First-principles data

zircon-type LuPO₄, +1.5% uniaxial strain parallel to [001] by PET-OMat-S (machine-learned potential) -> V/N 12 A^3/atom [measured: unstrained LuPO4 (I41/amd): volume = 11.45 Å³/atom (diffraction)]
YInSc₂Al₂N₆ [Cm] by DFT-HSE06 -> V/N 11 A^3/atom
InGa₅N₅Sb [P3m1] by HISS -> V/N 15 A^3/atom
Cd2Hg3S3Se2 [Imm2], +1.2% biaxial strain in the (001) plane by HSE12s -> V/N 27 A^3/atom
Cd₅SSe₄ [I4̄] by PET-OMAD-S (machine-learned potential) -> V/N 27 A^3/atom
Mg₃BeSeTe₃ [Pmm2] by ωB97X -> V/N 29 A^3/atom
CdHgS₂ [I4̄2d] by Stillinger-Weber (force field) -> V/N 25 A^3/atom
BaBiBO₄ [C2/m] by r2SCAN+D3(BJ)-ATM -> V/N 15 A^3/atom
Ca₂P₂O₇ [C2/m] by AM05 -> V/N 13 A^3/atom [measured: Ca2P2O7 (P41): volume = 12.27 Å³/atom (diffraction)]
Mg₃AuAg₂ [P4/mmm] by EAM (force field) -> V/N 19 A^3/atom
TiTaWAl [Imm2] by DFT-HSE06 -> V/N 16 A^3/atom
HfTaW [Imma] by HISS+SOC -> V/N 19 A^3/atom
AlN [R3m], at 7.5 gigapascals by DFT-PBEsol -> V/N 10 A^3/atom [measured: AlN (P63mc) at ambient pressure: volume = 10.43 Å³/atom (diffraction)]
Sc4TiO8 [C2/m] by DFT-r2SCAN -> V/N 12 A^3/atom
BaPb₂SnTe₄ [P4/mmm] by r2SCAN+rVV10 -> V/N 36 A^3/atom
TiNb3Ru [R3m] by rev-vdW-DF2 -> V/N 17 A^3/atom
ZnInGaTe₂S₂ [P1] by SOGGA -> V/N 26 A^3/atom
LiGaSe₂ [P3m1] by PET-OMat-S (machine-learned potential) -> V/N 24 A^3/atom [measured: LiGaSe2 (Pna21): volume = 22.98 Å³/atom (diffraction)]
BaSr2O3 [P-3m1] by r2SCAN-L -> V/N 18 A^3/atom
Cd₃Hg₃S₂Se₄ [P3̄m1] by PET-OMat-S (machine-learned potential) -> V/N 23 A^3/atom
FeRh2Sb [I4/mmm] by HSE12s -> V/N 15 A^3/atom
MoTiSiGe₃ [C2] by DFT-r2SCAN -> V/N 15 A^3/atom
FeSeS [Pmn21] by DFT-r2SCAN -> V/N 15 A^3/atom
hexagonal Pd2Ge [P-62m] by DFT-HSE06 -> V/N 15 A^3/atom